compound & space group & system & functional & remark & result & experimental value \\
\hline
GaAl4Sb5 & R3m & - & r2SCAN+rVV10 & - & D$_{calc}$ 4.50 g/cc; decomposition energy ΔE$_d$ (compound minus competing phases) 1 meV atom⁻¹; cohesive energy E$_c$ 3.43 eV atom⁻¹ & - \\
Sr$_2$GaIrO$_6$ & C2/m, No. 12 & - & r2SCAN meta-GGA & - & heat of formation -2.14 eV atom⁻¹ & - \\
LiGdCl4 & I41/a & - & r2SCAN+rVV10 & - & D$_{calc}$ 3.75 g/cc; decomposition energy ΔE$_d$ (compound minus competing phases) 10 meV atom⁻¹; cohesive energy E$_c$ 4.35 eV atom⁻¹ & - \\
Ba$_2$HfS$_4$ & I4/mmm, No. 139 & - & HSE06 hybrid DFT & - & calculated E$_g$ (direct) 1.78 eV; calculated band gap including spin-orbit coupling 1.62 eV & - \\
Nb2VC2 & R3m & - & r2SCAN meta-GGA & - & G 132 GPa; modulus of elasticity 335 GPa & - \\
LuInO$_3$ & P6$_3$cm, No. 185 & - & r2SCAN, without spin-orbit coupling, over all directions & - & average electron effective mass 0.36 m_0 & - \\
Ca2LaN2 & R-3m & - & DFT (PBEsol) & - & D$_{calc}$ 3.80 g/cc; decomposition energy ΔE$_d$ (compound minus competing phases) 22 meV atom⁻¹; DOS at E$_F$ 0.19 per eV per atom & - \\
antifluorite rubidium oxide(111) surface & - & - & r2SCAN+rVV10 & - & γ$_{surf}$ 0.28 J/m2 & - \\
ScRe$_2$ & P6$_3$/mmc, No. 194 & - & r2SCAN meta-GGA & - & magnetic moment per atom 0.00 μB per atom & - \\
NbSeSCl2 & P-1 & - & r2SCAN+rVV10 & - & B$_0$ 30 GPa & - \\
Y$_3$Sb$_2$Te & I4/mmm, No. 139 & - & r2SCAN meta-GGA & - & D$_{calc}$ 5.94 g/cc; decomposition energy ΔE$_d$ (compound minus competing phases) 11 meV atom⁻¹; cohesive energy E$_c$ 4.77 eV atom⁻¹; DOS at E$_F$ 0.29 per eV per atom & - \\
SrSeO4 & I41/a & - & r2SCAN+rVV10 & - & heat of formation -1.91 eV atom⁻¹ & SrSeO4 (P21/c): formation enthalpy = -1143 kJ/mol, or -1.974 eV/atom (298 K) \\
antiperovskite La$_3$InC & - & - & DFT (PBEsol) & - & heat of formation -0.31 eV atom⁻¹ & - \\
HoAu$_3$Al$_7$ & R$\bar{3}$c, No. 167 & wavelength: 633, thickness: 10 & DFT (PBEsol) & - & CIELAB yellow-blue coordinate b* 0.0; chroma √(a*² + b*²) 1; flat-surface solar absorptance 40 %; visible light transmittance of a film 10 nm thick 13 %; width of the hyperbolic energy window 0.00 eV; reflectivity difference ΔR between polarisations at λ = 633 nm 3 points & - \\
MgZn4Se5 & P3m1 & - & AMSET without the carriers' screening of phonons (r2SCAN's bands fitted to HSE06's, with spin-orbit coupling) & - & μ$_n$ at 900 K from AMSET 65 cm²/(V s); n-type PF_max at 900 K calculated with AMSET 3.8 μW/(cm K²); AMSET-predicted Seebeck coefficient α at 900 K for 10¹⁹ cm⁻³ electron doping -201 μV/K; ZT at optimal n-type doping (T = 900 K, assumed κ$_L$) 0.27; second-best-axis μ$_n$ at 900 K computed with AMSET 72 cm²/(V s); electron POP scattering rate at 900 K (undoped crystal) 138.2 per ps & - \\
InGeTe$_3$ & P$\bar{3}$1m, No. 162 & - & ensemble Monte Carlo (on r2SCAN's valleys corrected by HSE06) & - & drop in electron drift velocity from its peak to its value at twice the peak field 17 %; peak electron drift velocity 0.444 10⁷ cm/s; field strength at which the electron drift velocity rises to 90% of its maximum 34 kV/cm; Monte Carlo electron mobility along the field 150 cm²/(V s); average electron energy at 100 kV/cm 0.377 eV; average electron transit velocity for the first 50 nm traveled in a 100 kV/cm field 0.72 10⁷ cm/s & - \\
CaZnSnSe4 & Ama2 & temperature: 300, mass of: Ca, mass: 87.6 & Boltzmann equation in PET-MAD, on a structure that the potential relaxed and DFT didn't, with Ca's mass set to 87.6 & - & MLIP-BTE ⟨κ$_l$⟩ at 300 K with one element assigned a different mass 0.81 W/mK; κ$_L$ along the highest-κ$_L$ direction with one element's mass modified (BTE, MLIP, 300 K) 1.04 W/mK; phonon thermal conductivity κ$_{ph}$ in the lowest-κ direction at 300 K, from the Boltzmann equation with an ML potential and a modified mass for one element 0.64 W/mK; ratio of maximum to minimum directional lattice thermal conductivity at 300 K from the Boltzmann transport equation with a machine learning potential and a modified atomic mass for one element 1.63; mean lattice thermal conductivity κ$_l$ at 300 K from Boltzmann transport using an ML potential, with all elements monoisotopic and one assigned a different mass 0.82 W/mK; mean relative phonon linewidth at 300 K (BTE, machine-learning potential, one element's mass changed) 3.38 % & - \\
ErZnAsO & P4/nmm, No. 129 & - & DD-r2SCANH & 4f levels left out & E$_g$^dir − E$_g$ (DD-r2SCANH) 0.02 eV & - \\
Ta$_4$FeGa(112) surface & P4/mcc, No. 124 & - & r2SCAN meta-GGA & - & work function Φ 4.24 eV & - \\
1T-zirconium disulfide & - & - & r2SCAN+D4 & - & magnetic moment per atom 0.00 μB per atom & - \\
BST50 (BaSrTi$_2$O$_6$) & P4/mmm, No. 123 & wavelength: 589 & HSE06 with independent particles & - & HSE06 absorption coefficient at 589 nm 0 per μm; ion-clamped IPA dielectric constant computed on HSE06 bands 4.82; constringence from HSE06 hybrid-functional bands 19.5 & Ba0.5Sr0.5TiO3 (alloy, Pm-3m): electronic permittivity = 5.37 (298 K, square of refractive index, film deposited at 0% OMR, refractive index squared) \\
LuCuW$_2$O$_8$ & P2/c, No. 13 & - & r2SCAN+rVV10 & - & atomic volume 11.8 Å3/atom & volume = 12.02 Å³/atom (diffraction) \\
half-Heusler LaPdBi & - & - & HSE06 hybrid DFT & - & calculated E$_g$ (direct) 0.90 eV; D$_{calc}$ 9.16 g/cc; decomposition energy ΔE$_d$ (compound minus competing phases) -132 meV atom⁻¹ & - \\
CuGaSnSe$_4$ & I$\bar{4}$, No. 82 & - & r2SCAN meta-GGA & - & B$_0$ 39 GPa & - \\